First-principles data

## WSnTiSe6 (Cm, No. 8)
r²SCAN+rVV10 results
remark: doubtful: it includes the strain energy of another functional's geometry
enthalpy of formation: -0.6 eV per atom

## vacancy-ordered double perovskite Rb2SeBr6 (Fm-3m, No. 225)
PBE+D3(BJ) results
enthalpy of formation: -1.2 eV per atom

## Na3Ag3P2 (Pmmm)
PBEsol results
enthalpy of formation: 0.1 eV per atom

## TaFeLaNaO6 (F-43m, No. 216)
PBEsol results
enthalpy of formation: -2.5 eV per atom

## ordered Sn0.1Si0.4Ge0.5 (Imm2, No. 44)
PBEsol results
enthalpy of formation: 0.0 eV per atom

## CrHf4CN4 (R3m, No. 160)
SevenNet-l3i5 (machine-learned potential) results
enthalpy of formation: -1.3 eV per atom

## tetradymite-type Sb2SeTe2 (R-3m)
r²SCAN+rVV10 results
remark: doubtful: it includes the strain energy of another functional's geometry
enthalpy of formation: -0.2 eV per atom

## PbSrF4 (P4/nmm, No. 129)
PBEsol+D3(BJ) results
remark: doubtful: it includes the strain energy of another functional's geometry
enthalpy of formation: -3.0 eV per atom

## Ga2AlTl3S3Se3 (Cm, No. 8)
r²SCAN results
remark: doubtful: it includes the strain energy of another functional's geometry
enthalpy of formation: -0.5 eV per atom

## Mo2ReS5Se, sheet
PBEsol results
remark: doubtful: it includes the strain energy of another functional's geometry
enthalpy of formation: -0.7 eV per atom

## NbAl2SbO8 (Cm, No. 8)
PBEsol results
enthalpy of formation: -2.5 eV per atom

## LaAgTa2O7 (I-4m2)
PBE results
enthalpy of formation: -2.6 eV per atom

## tungsten(VI) oxide (WO3) (Pm-3m, No. 221)
TPSS results
enthalpy of formation: -2.1 eV per atom
experiment: formation enthalpy -843 kJ/mol (ReO3 type)

## AlInB2As4 (R3m, No. 160)
PET-MAD-S 1.6 (machine-learned potential) results
enthalpy of formation: 0.0 eV per atom

## PbZnTiS4 (R3m)
LDA results
enthalpy of formation: -0.9 eV per atom

## ordered Mg0.75Zn0.25F2 (Pmmm, No. 47)
PBE results
enthalpy of formation: -3.2 eV per atom

## MoSnS4 (Cm, No. 8)
PET-MAD-S 1.6 (machine-learned potential) results
remark: doubtful: it includes the strain energy of another functional's geometry
enthalpy of formation: -0.4 eV per atom

## Cu2TiSc (Pmm2, No. 25)
PBEsol results
enthalpy of formation: -0.1 eV per atom

## RbKPb2Cl6 (P4/mmm)
MACE-MPA-0 (machine-learned potential) results
enthalpy of formation: -1.6 eV per atom

## cubic indium(III) phosphide (F-43m, No. 216)
PBE results
enthalpy of formation: -0.2 eV per atom
experiment: formation enthalpy -70.2 kJ/mol (298 K, tin solution calorimetry)

## AgCuGeTe3 (Cm)
PBE results
enthalpy of formation: -0.1 eV per atom

## Ba3HfTi2O9 (Amm2)
PBEsol results
enthalpy of formation: -3.3 eV per atom

## NiHfSi4 (R-3m, No. 166)
MACE-MPA-0 (machine-learned potential) results
enthalpy of formation: -0.3 eV per atom

## gamma-silicon nitride
PBE results
enthalpy of formation: -0.9 eV per atom
experiment: formation enthalpy -776 kJ/mol (powder, oxide melt drop solution calorimetry)